Calculated properties

We ran PW91 on rock-salt cerium monotelluride and found that its DOS near EF (about ±0.2 eV) is 4.298 states/eV per atom, its average vF is 0.865 10⁵ m/s, its spin polarization around the Fermi energy is 81.30 % and its largest atomic spin magnetic moment is 0.919 μB. In experiments on CeTe (Fm-3m), the ordered moment is 0.3 μB (for Ce, at a low temperature).